Crystal; Symmetry; Case; lab value; Method; Remark; Result
tetragonal RbCd2Zn2As3; P-4m2; -; -; PBE0; -; calculated VBM–CBM gap 1.56 eV
monoclinic Cu2ZnSnSe2Te2; C2; -; -; r2SCAN; -; "cell parameter a 13.20 Å; lattice parameter b 5.912 Å; cell parameter along the c axis 5.900 Å; ρ 5.830 g cm⁻³; nearest-neighbor distance averaged over all atoms 2.488 Å; β (conventional cell) 116.3 deg"
orthorhombic chromium diiodide; -; -; "a = 3.92, b = 7.572, c = 13.562 Å (orthorhombic layered, single crystal, 300 K, single-crystal X-ray diffraction, on the paper's own axes); CrI2 (phase not stated): density 5.196 g/cm³"; HSE06+D3; -; "cell parameter a 3.937 Å; lattice parameter b 7.674 Å; cell parameter along the c axis 13.82 Å; ρ 4.863 g cm⁻³; nearest-neighbor distance averaged over all atoms 2.747 Å"
trigonal TiReS4; P-3m1; at p = 1 GPa; -; LDA; -; calculated VBM–CBM gap 0.00 eV
tetragonal GdAgOS; P4/nmm; cell parameters taken from GdAgOSe; -; optB86b-vdW+U; -; largest single-site spin moment (m_max) 6.846 μB
TlI-type tin(II) sulfide; -; +1% isotropic strain within the (010) plane; unstrained SnS (orthorhombic, Pnma): band gap 1.08 eV; r2SCAN0; -; calculated VBM–CBM gap 1.70 eV
cubic MgMnRhPt; F-43m; -; -; HSE06; -; ΔE_f -0.78 eV atom⁻¹
Ga3Al2P4Bi; R3m; -; -; HSE06; -; calculated VBM–CBM gap 0.00 eV
orthorhombic copper aluminum sulfide; Pmn2_1; -; CuAlS2 (I-42d): band gap 3.45 eV; HSE06; -; calculated VBM–CBM gap 1.30 eV
FeGa4Al; I4/mcm; -; -; MACE-MPA-0 (machine-learned potential); without LO-TO splitting; highest phonon wavenumber at q = 0 (without LO–TO splitting) 328 cm⁻¹
iodide of Millon's base (Hg2NI); -; cell parameters taken from Hg2NBr; -; HSE06; -; "calculated direct gap E_g,dir 2.066 eV; m_h* (harmonic average over directions) 0.558 m₀"
K2SrTa2O7; I4/mmm; -; band gap 3.8 eV (powder, diffuse reflectance); PBEsol; -; calculated VBM–CBM gap 2.03 eV
SrBa3Au4; P3m1; -; -; HSE06; -; atomic volume 40.7 Å3/atom
tetragonal TiCoIrAg; P4_222; -; -; r2SCAN+rVV10; doubtful; "density of states within about 0.4 eV of the Fermi energy 0.643 states/eV per atom; spin polarisation of the electronic states near the Fermi level -38.02 %; largest single-site spin moment (m_max) 1.680 μB"
tetragonal Ni5GaP; P4/mmm; -; -; HSE12s+SOC; -; atomic volume 11.1 Å3/atom
tetragonal NbRuIr2; P4/mmm; -; -; optB88-vdW; -; "density of states within about 0.2 eV of the Fermi energy 0.700 states/eV per atom; average Fermi velocity 5.188 10⁵ m/s; Poisson's ratio (Voigt–Reuss–Hill average) 0.266; longitudinal wave speed c_L in a polycrystal 5.787 km/s; transverse sound velocity v_t of the polycrystalline aggregate 3.268 km/s; Debye temperature (elastic) 438.7 K"
monoclinic Sn2Pt2S3Se5; Pm; cell parameters taken from Ti2Pt2S3Se5; -; rev-vdW-DF2; doubtful: the gap is so narrow that the bands may be crossed or inverted; calculated direct gap E_g,dir 0.256 eV
tetragonal Fe3Ni2; I4/mmm; -; Fe0.6Ni0.4 (alloy, Fm-3m): ordered moment 2.44 μB (polycrystal, for Fe, 298 K, disordered, neutron scattering); r2SCAN+rVV10; -; "density of states within about 0.2 eV of the Fermi energy 0.914 states/eV per atom; spin polarisation of the electronic states near the Fermi level -72.47 %; largest single-site spin moment (m_max) 2.861 μB"
rhombohedral PtPdSi2; R3m; -; -; PET-OMat-S (machine-learned potential); without LO-TO splitting; highest phonon wavenumber at q = 0 (without LO–TO splitting) 363 cm⁻¹
monoclinic Sc5HfN5; C2/m; at p = 3 GPa; -; PBEsol; -; atomic volume 12.1 Å3/atom
orthorhombic SnSbSe; Pnna; -; -; r2SCAN+rVV10; -; calculated VBM–CBM gap 1.22 eV
tetragonal Au2SnSb; P4/mmm; -; -; PBEsol+D3(BJ); -; "density of states within about 0.2 eV of the Fermi energy 0.428 states/eV per atom; average Fermi velocity 11.68 10⁵ m/s"
rhombohedral TlSbSe2; R-3m; -; -; PBEsol; -; bulk modulus B 44 GPa
rhombohedral yttrium(III) bromide; R-3; -; -; r2SCAN+D3(BJ); -; atomic volume 34.7 Å3/atom
orthorhombic KMnNiF6; Imma; -; -; r2SCAN; -; largest single-site spin moment (m_max) 3.780 μB
Ba2SnTe3; C2/c; +0.75% biaxial strain in the (001) plane; -; HSE06; -; "calculated direct gap E_g,dir 2.344 eV; strain energy E_s 0.725 meV/atom; mean in-plane stress σ_∥ (positive = tensile) 0.418 GPa"
wurtzite ZnS; P63mc; -; -; PET-OMat-S+D3(BJ) (machine-learned potential); -; ΔE (vs. P3m1 phase) 3.07 meV/atom
monoclinic thallous sulfide; C2/m; -; Tl2S (R-3): formation enthalpy -97.1 kJ/mol (298 K); PBEsol; -; ΔE_f -0.26 eV atom⁻¹
InGeS3; C2/m; -; -; r2SCAN+D3(BJ); -; conduction-band effective mass 0.32 m₀
orthorhombic Ca2LaPt2PdGe3; Amm2; -; -; PBEsol; -; "density of states within about 0.2 eV of the Fermi energy 0.513 states/eV per atom; shear modulus (VRH average) 39.82 GPa; polycrystalline Young's modulus (Hill) 105.0 GPa; Poisson's ratio (Voigt–Reuss–Hill average) 0.318; longitudinal wave speed c_L in a polycrystal 4.135 km/s; transverse sound velocity v_t of the polycrystalline aggregate 2.135 km/s"
MnFe3Co2Ni2; Amm2; at 5 GPa; -; MEAM (force field); -; atomic volume 11.2 Å3/atom
tetragonal LuFeGa5; P4/mmm; -; -; PBEsol; -; ΔE_f -0.43 eV atom⁻¹